Simulation summary

When tetragonal Ga2MgSe4 (space group P-42m, #111) is calculated with r2SCAN50, the volume per atom is 24.7 Å³ per atom.
We ran PBEsol on triclinic Al4As4CdO4Zn3 (space group P1, #1) (remark: doubtful) and found that its static εr is 15.6.
When 3R-MoTe2 is calculated with r2SCAN+rVV10, the lattice parameter a is 3.551 angstrom, the cell parameter along the c axis is 21.37 angstrom, the crystal density is 7.498 g/cm^3, the average distance from each atom to its closest neighbor is 2.724 angstrom, the minimum first-shell distance around Te is 2.724 angstrom and the maximum first-shell Te–neighbour separation r_max is 2.725 angstrom. When MoTe2 (P63/mmc) is measured, the density is 7.7 g/cm³.
When tetragonal IrNiSi (space group P4_2/mmc, #131) is calculated with r2SCAN+rVV10, the computed bandgap is 0.00 eV.
We ran Tersoff (force field) on monoclinic O2Si (space group C2, #5) (-2.4% biaxial strain in the (010) plane, other dimensions held) (remark: without LO-TO splitting) and found that its highest phonon wavenumber at q = 0 (without LO–TO splitting) is 1282 1/cm. Experimentally, unstrained O2Si (rutile (stishovite), P42/mnm) has a highest zone-centre phonon of 967 cm⁻¹ (Raman scattering).
We ran r²SCAN on RaSrBr4 (space group R-3m) and found that its lattice parameter a is 5.434 angstrom, its cell parameter along the c axis is 26.39 angstrom, its crystal density is 4.675 g/cm^3, its average distance from each atom to its closest neighbor is 3.237 angstrom, its minimum first-shell distance around Br is 3.162 angstrom and its maximum first-shell Br–neighbour separation r_max is 3.831 angstrom.
We ran PBEsol on hexagonal Mn3Si (space group P6_3/mmc, #194) (on the lattice of Mn3Ge) (remark: without LO-TO splitting) and found that its highest phonon wavenumber at q = 0 (without LO–TO splitting) is 354 1/cm.
When tetragonal Ga3Os (space group P4_2/mnm, #136) (+2.4% biaxial strain in the (001) plane) is calculated with HSE06, the computed bandgap is 1.12 eV.
We ran PBEsol on tetragonal AlCoCu (space group I4mm, #107) and found that its heat of formation is -0.22 eV atom⁻¹.
We ran r2SCAN+D3(BJ) on orthorhombic Br2ClZr (space group Ama2, #40) and found that its computed bandgap is 0.00 eV.
When orthorhombic Ag4GaInZn2 (space group Cmmm, #65) is calculated with LDA (remark: doubtful: it includes the strain energy of another functional's geometry), the ΔE_mix vs. I4/mmm Ag2ZnIn and I4/mmm Ag2ZnGa is 6.355 meV atom⁻¹.
We ran HSE12 on BaSrZn2In2 (space group P-3m1) (remark: without LO-TO splitting) and found that its highest phonon wavenumber at q = 0 (without LO–TO splitting) is 149 1/cm.
When tetragonal CuScSe2 (space group P-42_1m, #113) is calculated with r²SCAN, the electron band mass is 0.50 m_0.
When rhombohedral Al2In3PSb4 (space group R3m, #160) (+3% biaxial strain in the (0001) plane, other dimensions held) is calculated with PBE0, the computed direct gap Eg,dir is 0.665 eV.
When tetragonal Ge2LaRu2Sr (space group P4mm, #99) is calculated with MS0, the heat of formation is -0.61 eV atom⁻¹.
When Al3B2NAs4 (space group R3m) (on the lattice of Ga3B2NAs4) is calculated with r²SCAN, the lowest zone-center optical phonon frequency (negative if imaginary) is 63.91 1/cm.
We ran Hartree-Fock+SOC on monoclinic Ca2InO6Sb (space group C2/m, #12) and found that its volume per atom is 12.6 Å³ per atom.
We ran SevenNet-0 (machine-learned potential) on Mg2Nb2O7 (space group C2/m) and found that its volume per atom is 14.1 Å³ per atom.
When orthorhombic CSn (space group Imm2, #44) is calculated with HSE06, the volume per atom is 16.1 Å³ per atom.
We ran optB86b-vdW on cubic InLaMgSr (space group F-43m, #216) (remark: doubtful: it includes the strain energy of another functional's geometry) and found that its heat of formation is -0.30 eV atom⁻¹.
We ran M11 on orthorhombic O3Sr (space group Aea2, #41) (+1.5% shear strain between [100] and [010]) and found that its computed bandgap is 10.21 eV.
We ran r²SCAN on monoclinic As2BaN (space group C2/m, #12) (remark: without LO-TO splitting) and found that its highest phonon wavenumber at q = 0 (without LO–TO splitting) is 764 1/cm.
When tetragonal CdCu2O4 (space group I4_1/amd, #141) is calculated with HSE06, the computed direct gap Eg,dir is 2.711 eV.
When monoclinic Ga2S3 (space group Cc, #9) (-1.2% biaxial strain in the (001) plane) is calculated with PBEsol, the volume per atom is 20.9 Å³ per atom. Experimentally, unstrained Ga2S3 (Cc) has a volume of 21.34 Å³/atom (294 K, diffraction).